| Crystal | Space group | Case | Theory | Volume [Å³/atom] | measured |
|---|---|---|---|---|---|
| BaTaO$_2$N | Pmc2$_1$, No. 26 | - | DFT (PBE) | 14.5 | - |
| PtUN$_2$Br$_2$ | Pmma, No. 51 | - | r²SCAN+rVV10 | 19.5 | - |
| francium strontium bismuth arsenide (Fr$_2$Sr$_2$BiAs) | Pmma, No. 51 | - | r²SCAN+rVV10 | 45.8 | - |
| Fe-Mn-Ga compound Fe$_2$MnGa | Fm$\bar{3}$m, No. 225 | - | DFT (PBE) | 11.5 | - |
| Fe$_2$VO$_4$F$_2$ | P2$_1$, No. 4 | - | r²SCAN+U | 10.7 | - |
| ScNiAl | Cmcm | - | DFT (r2SCAN) | 15.3 | - |
| EuCr2As2 | I4/mmm | - | DFT (r2SCAN) | 20.0 | - |
| yttrium cobalt boride (YCo$_2$B$_2$) | Fddd, No. 70 | - | DFT (r2SCAN) | 11.9 | YCo2B2 (I4/mmm): volume = 11.84 Å³/atom (diffraction) |
| barium molybdenum oxide (BaMo$_2$O$_7$) | I4/mmm, No. 139 | - | r²SCAN+rVV10 | 12.7 | - |
| Na$_2$Li$_3$(N$_3$)$_5$ | C2/m, No. 12 | - | DFT (r2SCAN) | 11.9 | - |
| CoPtH2 | R-3m | - | DFT (r2SCAN) | 8.4 | - |
| niobium osmium boride (Nb$_2$OsB$_2$) | P4/mnc, No. 128 | - | DFT (r2SCAN) | 11.9 | - |
| Ti-Nb-V compound TiNbV | Fmm2, No. 42 | - | DFT (r2SCAN) | 16.5 | - |
| BaNi2Ga2 | I4/mmm | - | DFT (r2SCAN) | 20.3 | - |
| Re$_3$Se$_4$Cl | P$\bar{1}$, No. 2 | - | r²SCAN+rVV10 | 22.2 | - |
| potassium scandium indium sulfide (KSc$_2$InS$_4$) | P2/m, No. 10 | - | r²SCAN+rVV10 | 22.5 | - |
| Li2AlTaO5 | P4/nmm | - | r²SCAN+D4 | 10.8 | - |
| strontium zirconium titanium oxide (Sr$_2$ZrTiO$_6$) | I4/m, No. 87 | - | DFT (PBE) | 13.2 | - |
| La-Au-Sn compound La$_2$Au$_2$Sn | P4/mbm, No. 127 | - | DFT (r2SCAN) | 26.7 | - |
| Sb$_2$O$_2$(SO$_4$) | P2$_1$2$_1$2, No. 18 | treated as non-magnetic | DFT (PBE) | 17.4 | - |
| lutetium oxide (Lu$_2$O$_3$) | Pmma, No. 51 | - | DFT (PBE) | 14.3 | Lu2O3 (I213): volume = 13.94 Å³/atom (diffraction) |
| Mg3(SO4)2(OH)2 | C2/m | - | hybrid DFT (HSE06) | 10.7 | Mg3(SO4)2(OH)2 (P43212): volume = 10.53 Å³/atom (293 K, diffraction) |
| cerium zirconium vanadium germanide (CeZrV$_2$Ge$_2$) | P2$_1$/m, No. 11 | - | DFT (PBE) | 18.1 | - |
| Ag2FeI4 | I-42m | - | r²SCAN+rVV10 | 35.4 | - |